| Formula | Space group | Case | Theory | Remark | top zone-centre optical mode [cm⁻¹] | expt. |
|---|---|---|---|---|---|---|
| trigonal Sn₃S₅Se | P31m | (0001) biaxial strain, ε = -1.5% | HSE06+D3(BJ) | without LO-TO splitting | 357 | - |
| cubic BAs | F4̄3m | under uniaxial strain of +1.6% in the [110] direction, other dimensions fixed | PET-OMat-S (machine-learned potential) | without LO-TO splitting | 683 | unstrained BAs (zinc blende, F-43m): highest zone-centre phonon = 697.7 cm⁻¹ (single crystal, Raman spectroscopy) |
| hexagonal Cd₂PbS₃ | P6₃mc | - | HSE06 | without LO-TO splitting | 295 | - |
| trigonal Hf₂TiS₆ | P3̄m1 | - | LDA | without LO-TO splitting | 350 | - |
| monoclinic RbSiH₂ | C2 | (100) biaxial strain, ε = -1% | PBEsol | without LO-TO splitting | 1879 | - |
| tetragonal Ti₄AgZn | P4/mmm | - | PBEsol | without LO-TO splitting | 289 | - |
| orthorhombic HfWB₂ | Amm2 | - | PET-OMAD-S (machine-learned potential) | without LO-TO splitting | 623 | - |
| tetragonal Ru₂CO | I4₁/amd | - | PBEsol | without LO-TO splitting | 491 | - |
| ZrRhP | F-43m | - | PET-OMat-S+D3(BJ) (machine-learned potential) | without LO-TO splitting | 257 | - |
| monoclinic PbH₄ | C2/c | at 8 GPa | rVV10 | without LO-TO splitting | 4179 | - |
| orthorhombic Sc₂B₃C | Imm2 | - | r2SCAN | without LO-TO splitting | 911 | - |
| tetragonal NaCdPS₄ | I4̄ | - | MACE-MPA-0 (machine-learned potential) | without LO-TO splitting | 490 | - |
| orthorhombic SiTe₂ | Ibam | +1.5% equibiaxial strain in (001), other strain components zero | LDA | without LO-TO splitting | 400 | - |
| AlBN2 | Pm | - | rev-vdW-DF2 | without LO-TO splitting | 1388 | - |
| hexagonal WNi₂Al | P6₃/mmc | - | PBEsol | without LO-TO splitting | 407 | - |
| tetragonal perovskite SrRuO₃ | I4/mcm | uniaxial strain ∥ [001]: -1% | r2SCAN | without LO-TO splitting | 676 | - |
| LiAu2ZnAl | P3m1 | - | PBEsol | without LO-TO splitting | 429 | - |
| LaAgAs | P63/mmc | - | optB88-vdW | without LO-TO splitting | 192 | - |
| Hg2Cd3S3Te2 | R3m | - | PBEsol | without LO-TO splitting | 281 | - |
| BaO3 | Aea2 | at 5 GPa | optB88-vdW | without LO-TO splitting | 859 | - |
| hexagonal ZnTe | P6₃mc | - | r2SCAN | without LO-TO splitting | 200 | ZnTe (zinc blende, F-43m): highest zone-centre phonon = 177 cm⁻¹ (single crystal, 300 K, off-resonance Raman) |
| Sc2AlF9 | P-3m1 | -0.8% biaxial strain in the (0001) plane | r²SCAN+D3(BJ)-ATM | without LO-TO splitting | 712 | - |
| rhombohedral BaPbF₆ | R3̄m | - | PBEsol | without LO-TO splitting | 512 | - |
| hexagonal FrScS₂ | P6₃/mmc | fixed FrScSe₂ cell | PBEsol | without LO-TO splitting | 314 | - |
| rhombohedral Al₅PAs₂Sb₂ | R3m | - | PET-MAD-S 1.6 (machine-learned potential) | without LO-TO splitting | 426 | - |
| 2H-NbS₂ | - | (0001) biaxial strain, ε = +2.4% | BEEF-vdW | without LO-TO splitting | 365 | unstrained NbS2 (3-layer polytype, R3m): highest zone-centre phonon = 450 cm⁻¹ (Raman spectroscopy) |
| orthorhombic Be₄Te₃Se | Amm2 | - | PBEsol | without LO-TO splitting | 527 | - |
| MnCu2Ga | Fm-3m | - | PET-OMat-S (machine-learned potential) | without LO-TO splitting | 222 | - |
| orthorhombic MgSbS | Pmn2₁ | - | MACE-MPA-0 (machine-learned potential) | without LO-TO splitting | 296 | - |
| trigonal Ge₃SeTe₂ | P3m1 | +2.4% equibiaxial strain in (0001), other strain components zero | PBEsol | without LO-TO splitting | 173 | - |
| monoclinic KNa₂POS₃ | Cm | +4.5% equibiaxial strain in (001), other strain components zero | r2SCAN | without LO-TO splitting | 1018 | - |
| rhombohedral Ga₃BP₄ | R3m | uniaxial strain ∥ [0001]: -1% | r2SCAN | without LO-TO splitting | 735 | - |